Q: What does PET-OMat-S (machine-learned potential) give for AgAl4 (space group I4/mmm)?
A: The cell volume per atom is 16.7 Å³ per atom.

Q: What does HSE06 give for WMoRuNi (space group Pmmm)?
A: The cell volume per atom is 13.6 Å³ per atom.

Task: estimate the r2SCAN+D3(BJ) result for Zr2SnS5Se (space group P3m1).
Answer: cell volume per atom 23.2 Å³ per atom

Q: What does HSE06 give for Mn2Fe2HfZrSi4 (space group C222)?
A: The cell volume per atom is 14.9 Å³ per atom.

Task: estimate the vdW-DF3-opt1 result for cubic ZrAl3 (pressurized to 3 GPa).
Answer: cell volume per atom 16.5 Å³ per atom
When ZrAl3 (I4/mmm) at ambient pressure is measured, the volume is 17.28 Å³/atom (diffraction).

Task: estimate the MACE-MPA-0 (machine-learned potential) result for V2Ta3 (space group R-3m).
Answer: cell volume per atom 16.4 Å³ per atom

Q: What does HSE06 give for InBSb2 (space group Pmm2)?
A: The cell volume per atom is 22.8 Å³ per atom.

Q: What does r2SCAN give for VCu (space group Pm-3m)?
A: The cell volume per atom is 12.6 Å³ per atom.

Q: What does MS-PBEl give for LiZnSbO4 (space group I-4)?
A: The cell volume per atom is 14.6 Å³ per atom.

Task: estimate the HSE06 result for Mg2GeO4 (space group Imma) (ε_[001] = +2%, uniaxial).
Answer: cell volume per atom 10.4 Å³ per atom
Measurements on unstrained Mg2GeO4 (Fd-3m) find a volume of 10.01 Å³/atom (diffraction).

Q: What does PBEsol give for Y3N2 (space group C2/m)?
A: The cell volume per atom is 17.9 Å³ per atom.

Q: What does r2SCAN+SOC give for TaV2SiC4 (space group P3m1) (+2% biaxial strain parallel to (10-10))?
A: The cell volume per atom is 12.0 Å³ per atom.

Q: What does HSE06 give for PbSi4C (space group Imm2)?
A: The cell volume per atom is 19.2 Å³ per atom.

Task: estimate the rVV10 result for InSiTe3 (space group P-31m).
Answer: cell volume per atom 32.2 Å³ per atom

Task: estimate the r2SCAN+rVV10 result for BeMg2O3 (space group Imm2).
Answer: cell volume per atom 10.0 Å³ per atom

Task: estimate the MS2 result for Fe4TiSi3 (space group P4/mmm).
Answer: cell volume per atom 10.7 Å³ per atom